First-principles data

crystal & space group & system & method & volume [Å³/atom] & experiment \\
\hline
Ti₂Cr₂AlN₃ & P6₃mc, hexagonal & biaxially strained by -3% in the (0001) plane & MACE-MPA-0 (machine-learned potential) & 10.0 & - \\
B1 lead sulfide & - & biaxially strained by +1% in the (001) plane & DFT-LDA & 24.9 & unstrained PbS (Fm-3m): volume = 25.86 Å³/atom (120 K, diffraction) \\
LiRhIn2 & Fm-3m & - & r²SCAN & 16.9 & - \\
CaCl₂ (calcium chloride) & P4₂/mnm, tetragonal & at p = 6 GPa & MACE-MPA-0 (machine-learned potential) & 25.4 & CaCl2 (Pnnm) at ambient pressure: volume = 28.09 Å³/atom (diffraction) \\
TaS4 & P4/mcc & - & PET-OMat-S (machine-learned potential) & 18.6 & - \\
SiO₂ (silica) & Cmcm, orthorhombic & - & DFT-LDA & 17.6 & SiO2 (P3221): volume = 12.56 Å³/atom (298 K, diffraction) \\
Ga₄PAsSb₂ & I4̄, tetragonal & - & DFT-LDA & 24.1 & - \\
Cr3Mn3Ir2 & P-6m2 & - & DFT-LDA & 11.4 & - \\
BaMgHfZrO₆ & I4̄, tetragonal & - & GGA-PBEsol & 13.1 & - \\
ordered InP₀.₅Sb₀.₅ & P4/mmm, tetragonal & - & GGA-PBEsol & 24.2 & - \\
KMgYH₆ & P3m1, trigonal & - & r²SCAN & 10.7 & - \\
TaWAl₁₀ & P312, trigonal & -1.2% strain applied along the [112̄0] axis & GGA-PBE & 15.8 & - \\